Zn2HfSnO6 (P21/c), (010) surface, 5.4 Å film; DFT (PBEsol); calculated minimum direct band gap 1.698 eV
InGaTeSe (P2/m); SevenNet-l3i5 (machine-learned potential); θ<sub>D</sub> from elastic constants 185.9 K
tetragonal SrCaTe<sub>2</sub> (P4/mmm), (110) face, 19.4 Å thin film; r2SCAN meta-GGA; surface energy 0.3 J m⁻²
alpha-cristobalite SiO<sub>2</sub>; DFT (PBE); average volume per atom 15 A^3/atom [experimental value: volume 14.40 Å³/atom (338 K, diffraction)]
alpha-Ta<sub>2</sub>C (P-3m1), (10-10) face, 13.4 Å thin film; r2SCAN meta-GGA; surface energy 3.9 J m⁻²
HfSi2N4 (R3m); DFT-LDA; average volume per atom 10 A^3/atom
trigonal Zn<sub>2</sub>SeTe (P3m1); r2SCAN meta-GGA; average volume per atom 26 A^3/atom
triclinic HfSnSi<sub>2</sub>O<sub>8</sub> (P1); r²SCAN+rVV10 (remark: doubtful: it includes the strain energy of another functional's geometry); ΔE<sub>f</sub> -2.8 eV per atom
zinc-blende InP (F-43m), (110) surface, 16.6 Å film; vdW-DF2 (remark: doubtful: it includes the strain energy of another functional's geometry); surface energy 0.6 J m⁻² [experimental value: surface energy 0.86 J/m² (single crystal, (110) face, indentation bend fracture)]
monoclinic Ge<sub>5</sub>STe<sub>4</sub> (Cm), (010) face, 8.1 Å thin film; DFT (PBEsol); ionization potential (IP) 4.6 eV
trigonal BiBr<sub>3</sub> (P-31m), tellurium incorporated on the bromine sublattice (TeBr), 8.33% Te substitution; PBE+D3(BJ); net spin magnetisation per cell 1 μB; maximum spin magnetic moment on a single atom 0.437 μB
tetragonal RuNi (P4/mmm), (110) face, 12.8 Å thin film; PW91; mean density of states in a window of roughly ±0.2 eV centred on E<sub>F</sub> 1.574 states/eV per atom